Calculated properties

Calculations on the lithium lutetium sulfide LiLuS2 (space group No. 141) with HSE06 yield a volume of 19.5 Å³ per atom. With rMS-RPBEl, we obtain for a (11-20) slab of platinum nickel silicide Pt2NiSi4 (space group No. 166) (9.4 Å film) a density of states within about 0.2 eV of the Fermi level of 0.420 states/eV per atom. Calculations on a neutral In monovacancy (site 1 of 2) in indium lead bromide In2PbBr6 (space group No. 146) (36-atom cell) with r²SCAN+rVV10 yield a calculated widest gap near the Fermi level of 0.750 eV and a calculated gap between filled and empty levels of 0.000 eV. With optB88-vdW, we obtain for the neutral F interstitial in Li2BiSbTe4 (space group No. 10) (32-atom cell) a calculated widest gap near the Fermi level of 0.790 eV and a calculated gap between filled and empty levels of 0.000 eV. With r²SCAN+D3(BJ), we obtain for the neutral Li interstitial in Pt3SeS3Te2 (space group No. 156) (36-atom cell, from the pure elements) a formation energy of -1.01 eV. With MACE-MPA-0+D3(BJ) (machine-learned potential), we obtain for Sn2PtS2Se4 (space group Cm) a bulk modulus of 41 GPa. With B3LYP, we obtain for a Sb-on-Cd substitution (site 2 of 2) in cadmium mercury zinc selenide Cd2HgZn3Se6 (space group No. 156) (25% Sb) (remark: doubtful: the moment doesn't fit the electron count, so bands are partly filled on this k-mesh) a net spin moment of the cell of 0.778 μB and a largest spin moment on one atom of 0.273 μB. With r2SCAN, we obtain for ordered Cd0.25Hg0.75S0.5Te0.25Se0.25 (space group No. 38) a volume of 29.1 Å³ per atom. Calculations on a (010) slab of silver bismuth telluride Ag5BiTe6 (space group No. 12) (12.4 Å film) with r²SCAN+SOC (remark: doubtful: it includes the strain energy of another functional's geometry) yield a surface energy of 0.41 J/m². With PET-OMat-S (machine-learned potential), we obtain for HfZr4Ag (space group P4/mmm) a bulk modulus of 92 GPa. With HSE06, we obtain for a (100) slab of palladium indium arsenide Pd3In2As (space group No. 36) (17.4 Å film) a calculated band gap of 0.00 eV. Calculations on a Zn-on-Cu substitution in Cu2FeGeSe4 (space group No. 42) (1 in 8) with PBEsol+DMFT yield a largest lasting moment of a d shell in the paramagnet of 2.994 μB and a largest instantaneous moment of a d shell of 3.094 μB. Calculations on a (010) slab of strontium cadmium phosphide Sr3Cd2P4 (space group No. 12) (4.3 Å film) with HSE06 yield an electron affinity of 2.42 eV. With r2SCAN, we obtain for IrRh6Pd (space group P4/mmm) a density of states within about 0.4 eV of the Fermi level of 1.261 states/eV per atom. With HSE06, we obtain for the Au-Ag-Sn compound Au3AgSn3 (space group No. 148) (remark: doubtful: it includes the strain energy of another functional's geometry) a formation energy of -0.05 eV per atom. With r²SCAN-L, we obtain for a (100) slab of lead tin selenide Pb4SnSe5 (space group No. 12) (18.6 Å film) a calculated band gap of 0.58 eV. Calculations on rock-salt gallium(III) nitride with r²SCAN0 yield a calculated widest gap near the Fermi level of 3.187 eV and a calculated gap between filled and empty levels of 3.187 eV. Measurements on GaN (P63mc) find a band gap of 3.34 eV. Calculations on Bi2OS2 (space group No. 36) with mBJ yield an onset of strong absorption (10 per μm) of 2.716 eV, a reflectance at 589 nm of 30.21 %, a refractive index at 589 nm of 3.441, an extinction coefficient at 589 nm of 0.001, a refractive index at 193 nm of 1.286 and an extinction coefficient at 193 nm of 2.017. Calculations on a Zn-on-Ga substitution in Hf-Cu-Ga-Al compound HfCuGaAl (space group No. 47) (1 in 8) with PBEsol yield a density of states within about 0.4 eV of the Fermi level of 0.383 states/eV per atom. With r2SCAN, we obtain for a (010) slab of copper iodide Cu2I3 (space group No. 9) (18.4 Å film) a density of states within about 0.2 eV of the Fermi level of 0.958 states/eV per atom. With HISS, we obtain for a (100) slab of NbSiC2 (space group No. 31) (6.3 Å film) (remark: doubtful: it includes the strain energy of another functional's geometry) a surface energy of 2.00 J/m². With LDA, we obtain for a Bi-on-Sn substitution in thallium tin trichloride (TlSnCl3) (space group No. 161) (1 in 6) (remark: doubtful: the moment doesn't fit the electron count, so bands are partly filled on this k-mesh) a net spin moment of the cell of 0.556 μB and a largest spin moment on one atom of 0.351 μB. With M06, we obtain for a neutral Te monovacancy (site 1 of 5) in ordered Sb2Se0.5Te2.5 (space group No. 8) (30-atom cell) a calculated widest gap near the Fermi level of 0.985 eV and a calculated gap between filled and empty levels of 0.985 eV. Calculations on the (100) surface of Sr2Cu2Zn (space group Immm) (8.5 Å film) with r²SCAN+SOC yield a work function of 2.57 eV. With r2SCAN, we obtain for Sc5Fe (space group P-1) a volume of 21.6 Å³ per atom. With PBEsol, we obtain for the Pd-Au compound Pd5Au (space group No. 65) a density of states within about 0.2 eV of the Fermi level of 1.783 states/eV per atom, a shear modulus (Hill average) of 50.40 GPa, a Young's modulus (Hill average) of 139.4 GPa, a Poisson's ratio (Hill average) of 0.383, a longitudinal speed of sound in a polycrystal of 4.441 km/s and a transverse speed of sound in a polycrystal of 1.932 km/s. Calculations on a (001) thin film of Ta-Nb compound Ta10Nb (about 7 Å thick ({510} on the underlying cubic axes)) with r2SCAN yield a work function of 3.84 eV. Calculations on a neutral Ga monovacancy (site 1 of 3) in Ga3Al3P4As2 (space group No. 156) (48-atom cell, from the pure elements) with r2SCAN yield a formation energy of 4.62 eV. Calculations on the (11-20) surface of AgNiS2 (space group P63/mmc) (5.0 Å film) with SG4 yield a work function of 5.13 eV. With HSE06, we obtain for In substituting for Ag (next to 5 Ag and 5 Sc) in Sc2AuAg3 (space group P4mm) (1 in 12) a substitution energy of -0.23 eV. Calculations on the Fe-Ir compound FeIr3 (space group No. 123) with HSE06 yield a density of states within about 0.4 eV of the Fermi level of 0.712 states/eV per atom and a largest spin moment on one atom of 3.643 μB. Calculations on an Al-on-Zn substitution (site 4 of 4) in Cd2Zn4SSe5 (space group No. 8) (1 in 12) with HSE06 (remark: doubtful) yield a substitution energy of 1.05 eV.